chalcopyrite CuInS2 (I-42d): theory against experiment

Highest zone-center phonon (calculated without LO-TO splitting): calculated: B3LYP 312 cm⁻¹; SOGGA 323.6 cm⁻¹; rev-vdW-DF2 308 cm⁻¹; PBEsol, harmonic, on the crystal relaxed again in that 320 cm⁻¹; LDA 331 cm⁻¹; r2SCAN 319.9 cm⁻¹; RPBE 287 cm⁻¹; PBE 301 cm⁻¹; r2SCAN+rVV10 326 cm⁻¹; PBE0 330 cm⁻¹; vdW-DF3-opt2 310 cm⁻¹; optB86b-vdW 311 cm⁻¹; HSE06 327.4 cm⁻¹; PET-OMAD, harmonic, on a structure that the potential relaxed and DFT didn't 314 cm⁻¹ | lab: 328 cm⁻¹ (infrared spectroscopy)
Lattice constant c: calculated: rVV10 11.29 Å; r2SCAN 11.13 Å; PBE 11.24 Å; PBE0 11.19 Å; AM05 11.06 Å; PBEsol 11.05 Å; LDA 10.93 Å; r2SCAN+D4 11.1 Å; r2SCAN+rVV10 11.09 Å; rev-vdW-DF2 11.18 Å; revPBE 11.34 Å; HSE06 11.19 Å; SCAN 11.1 Å; vdW-DF-cx 11.1 Å | lab: 11.133 Å (diffraction); 11.08 Å (chalcopyrite, 298 K); 11.06 Å (chalcopyrite); 11.125 Å (single crystal, powder X-ray diffraction)
Melting point: calculated: PBEsol 1132 K | lab: 1400 K (chalcopyrite)
Lattice constant a: calculated: r2SCAN+D3 5.491 Å; BLYP 5.699 Å; PBEsol 5.484 Å; LDA 5.427 Å; revPBE+D3 5.481 Å; PBE0 5.544 Å; HSE06 5.551 Å; r2SCAN 5.521 Å; optB88-vdW 5.572 Å; PBE 5.578 Å; LAK 5.614 Å; vdW-DF3-opt2 5.534 Å; r2SCAN+D4 5.498 Å; vdW-DF-cx 5.506 Å | lab: 5.528 Å (chalcopyrite, 298 K); 5.52 Å (chalcopyrite, 300 K)
Density: calculated: PBEsol 4.845 g/cm³; r2SCANh 4.75 g/cm³; r2SCAN+rVV10 4.81 g/cm³; PBE 4.606 g/cm³; r2SCAN 4.75 g/cm³; HSE06 4.674 g/cm³; HSE06+D3 4.88 g/cm³ | lab: 4.71 g/cm³ (chalcopyrite)
Electronic dielectric constant: calculated: r2SCAN 9.19; r2SCAN shifted to the HSE06 gap 7.49 | lab: 6.3 (298 K, from refractive index squared)
Band gap: calculated: BEEF-vdW 0.00 eV; r2SCAN 0.36 eV; HSE06 1.23 eV; GLLB-SC, on the r2SCAN structure 1.13 eV; LDA 0.00 eV; r2SCAN+D3(BJ)-ATM 0.40 eV; B3LYP 1.41 eV; AM05 0.21 eV; PBE0 1.94 eV; mBJ 0.69 eV; RPBE 0.00 eV; r2SCAN with spin-orbit coupling, on the r2SCAN structure 0.33 eV; GW (G0W0@HSE06) 1.04 eV; r2SCAN+D4 0.38 eV | lab: 1.55 eV (chalcopyrite, single crystal, 4.2 K, photoluminescence); 1.54 eV (chalcopyrite, 298 K)
Formation energy: calculated: revPBE+D3 -0.458 eV/atom; PET-MAD-S 1.6 (machine-learned potential) -0.661 eV/atom; r2SCAN -0.645 eV/atom; PBE0 -0.654 eV/atom; r2SCAN+D3(BJ) -0.69 eV/atom; BEEF-vdW -0.538 eV/atom; HSE06 -0.638 eV/atom; LDA -0.601 eV/atom; MACE-MPA-0+D3(BJ) (machine-learned potential) -0.545 eV/atom; PET-MAD-S 1.6+D3(BJ) (machine-learned potential) -0.691 eV/atom; PBEsol -0.512 eV/atom; PBE -0.495 eV/atom; PET-OMAD-S+D3(BJ) (machine-learned potential) -0.552 eV/atom; PBE+D3 -0.602 eV/atom | lab: -221.7 kJ/mol, or -0.5744 eV/atom (formation enthalpy)
Static dielectric constant: calculated: r2SCAN 12.1 | lab: 10.2 (4.2 K, exciton series in photoluminescence)
Lattice thermal conductivity at 300 K: calculated: PBEsol 11.65 W/(m K); Boltzmann equation in the hybrid HSE06, by the Boltzmann equation in HSE06 8.92 W/(m K); PET-OMat-S+D3(BJ) (machine-learned potential) 8.47 W/(m K); r2SCAN 9.1 W/(m K); PET-OMat-S (machine-learned potential) 7.344 W/(m K); Boltzmann equation in r2SCAN 9.1 W/(m K); PET-MAD-S 1.6 (machine-learned potential) 6.664 W/(m K); Boltzmann equation in PET-MAD, on a structure that the potential relaxed and DFT didn't, by the Boltzmann equation in a learned potential 6.65 W/(m K); Boltzmann equation in r2SCAN+rVV10 9.92 W/(m K) | lab: 0.037 W/(cm K), or 3.7 W/(m K) (thermal conductivity, chalcopyrite)